DFT results

Li2UO4 [I4/mmm, no. 139] was studied in HISS+SOC, where its average volume per atom equals 14 Å3/atom. Measurements on Li2UO4 (Pnma) find a volume of 11.73 Å³/atom (diffraction).